First-principles data

With DFT (r2SCAN), we obtain for K2LiInBr2Cl4 (space group P1) a mean atomic volume of 33 Å³/atom.
Calculations on Ba1 O4 Sr1 (space group No. 12) with DFT (PBEsol) yield a static dielectric constant ε0 of 16.
Calculations on hexagonal-diamond germanium (+2.4% biaxial (11-20) strain at constant perpendicular cell length) with vdW-DF3-opt2 yield a frequency of the lowest Γ-point optical mode (negative values denote imaginary frequencies) of 43.46 cm⁻¹.
Calculations on high-temperature tetragonal niobyl phosphate with DFT (PBEsol) yield a mean atomic volume of 12 Å³/atom. Experiment gives NbPO5 (P4/n) a volume of 11.97 Å³/atom (298 K, diffraction).
Calculations on Ba4 Cl4 I1 Sb1 (space group No. 8) (+1.5% [010] uniaxial strain, lateral dimensions fixed) with DFT (PBEsol) yield a calculated lowest direct band-gap energy E_dir of 1.658 eV.
Calculations on Cs2 Li2 Se1 Te1 (space group No. 99) with vdW-DF yield a ΔEf of -1.3 eV/atom.
With hybrid DFT (HSE06), we obtain for YBO2Se (space group Cmc21) a mean atomic volume of 19 Å³/atom.
With DFT (PBEsol), we obtain for Ga2 N4 Sc1 Y1 (space group No. 99) (remark: without LO-TO splitting) a highest Γ-point phonon frequency of 767 cm⁻¹.
Calculations on C1 Hf2 N3 V2 (space group No. 123) with SevenNet-0 (machine-learned potential) yield a mean atomic volume of 11 Å³/atom.
Calculations on Hg1 S3 Zn2 (space group No. 160) with DFT (PBEsol) yield an elastic modulus C13 of 48.37 GPa, an elastic modulus C33 of 136.2 GPa, an elastic modulus C44 of 21.55 GPa, a νH of 0.339, an isotropic aggregate VP of 4.304 km s⁻¹ and a transverse wave speed cT in a polycrystalline solid of 2.124 km s⁻¹.
Calculations on B1 Hf2 Ru6 (space group No. 225) with rVV10 yield a DOS near EF (about ±0.2 eV) of 1.287 states/eV per atom.
With HSE12, we obtain for As1 Cd1 Pt5 (space group No. 123) (at the lattice parameters of CdPt5P) a frequency of the lowest Γ-point optical mode (negative values denote imaginary frequencies) of 76.16 cm⁻¹.
With hybrid DFT (HSE06), we obtain for S1 Sc3 Se2 (space group No. 71) (+2% [001] uniaxial strain, lateral dimensions fixed) a DOS near EF (about ±0.2 eV) of 0.405 states/eV per atom, an E_strain of 3.241 meV per atom and a longitudinal stress in uniaxial tension (+) or compression (−) of 2.583 GPa.
Calculations on La1 O4 Pt1 (space group No. 2) with hybrid DFT (HSE06) yield a mean atomic volume of 15 Å³/atom.
With PET-OMAD-S (machine-learned potential), we obtain for WCuAl2 (space group P4/mmm) an elastic modulus C44 of 108.6 GPa, a νH of 0.285, an isotropic aggregate VP of 5.391 km s⁻¹, a transverse wave speed cT in a polycrystalline solid of 2.958 km s⁻¹ and a ΘD (elastic) of 408.8 K.
With mBEEF, we obtain for Al5 Rh1 Ti1 (space group No. 123) a mean atomic volume of 16 Å³/atom.